DFT results

With an independent-particle absorption spectrum (r²SCAN, shifted to HSE06's gap), we obtain for Hg₃TiMoO₂F₈ (No. 7) a birefringence at 589 nm of 0.607, a refractive index at 589 nm of 2.14 and a calculated height of the onset of absorption above the band gap of 0.02 eV.
Calculations on KAsP$_{2}$O$_{8}$ (P-3) with an independent-particle absorption spectrum (r²SCAN, shifted to HSE06's gap) yield a birefringence at 589 nm of 0.053, a refractive index at 589 nm of 1.65 and a calculated height of the onset of absorption above the band gap of 0.30 eV.
Calculations on InOBr (Pmmn) with an independent-particle absorption spectrum (r²SCAN+rVV10, shifted to HSE06's gap) yield a birefringence at 589 nm of 0.192, a refractive index at 589 nm of 2.02 and a calculated height of the onset of absorption above the band gap of 0.25 eV.
In the lab, CdSiP2 (I-42d) shows a size of the birefringence of 0.05 (chalcopyrite, at 1000 nm) and a refractive index of 3.11 (at 1064 nm, along c, quoted index for the pump beam). With an independent-particle absorption spectrum (r²SCAN+rVV10, shifted to HSE06's gap), we obtain for chalcopyrite cadmium silicon diphosphide a birefringence at 589 nm of 0.032, a refractive index at 589 nm of 3.36 and a calculated height of the onset of absorption above the band gap of 0.73 eV.
With an independent-particle absorption spectrum (r²SCAN+rVV10, shifted to HSE06's gap), we obtain for K$_{3}$P$_{4}$F$_{3}$ (P2/m) a birefringence at 589 nm of 1.051, a refractive index at 589 nm of 2.64 and a calculated height of the onset of absorption above the band gap of 0.22 eV.
Calculations on Cs₂OsWO₈ (I4̄2m, tetragonal) (gap: own, wavelength: 589, thickness: 500) with DFT (r2SCAN) yield a birefringence at 589 nm of 0.184.
Calculations on K$_{16}$Si$_{7}$O$_{12}$ (P-43n) with an independent-particle absorption spectrum (r²SCAN, shifted to HSE06's gap) yield a birefringence at 589 nm of 0.000, a refractive index at 589 nm of 2.03 and a calculated height of the onset of absorption above the band gap of 0.04 eV.
With an independent-particle absorption spectrum (r²SCAN, shifted to HSE06's gap), we obtain for the mercury gallium tin fluoride Hg$_{3}$GaSn$_{2}$F$_{9}$ (P-1) a birefringence at 589 nm of 0.919, a refractive index at 589 nm of 2.26 and a calculated height of the onset of absorption above the band gap of 0.51 eV.
With an independent-particle absorption spectrum (r²SCAN, shifted to HSE06's gap), we obtain for dipotassium peroxide (Cmce) a birefringence at 589 nm of 0.116, a refractive index at 589 nm of 1.59 and a calculated height of the onset of absorption above the band gap of 0.25 eV.
Calculations on the potassium titanium selenide K$_{4}$TiSe$_{4}$ (Pnma) with an independent-particle absorption spectrum (r²SCAN+rVV10, shifted to HSE06's gap) yield a birefringence at 589 nm of 0.024, a refractive index at 589 nm of 2.18 and a calculated height of the onset of absorption above the band gap of 0.10 eV.
As measured, GaS (P63/mmc) has a refractive index of 2.715 (at 633 nm). With an independent-particle absorption spectrum (r²SCAN+rVV10, shifted to HSE06's gap), we obtain for beta-GaS (P63/mmc) a birefringence at 589 nm of 0.021, a refractive index at 589 nm of 2.63 and a calculated height of the onset of absorption above the band gap of 0.51 eV.
With an independent-particle absorption spectrum (r²SCAN+rVV10, shifted to HSE06's gap), we obtain for NaCaTaS4 (Pnma) a birefringence at 589 nm of 0.092, a refractive index at 589 nm of 2.28 and a calculated height of the onset of absorption above the band gap of 0.08 eV.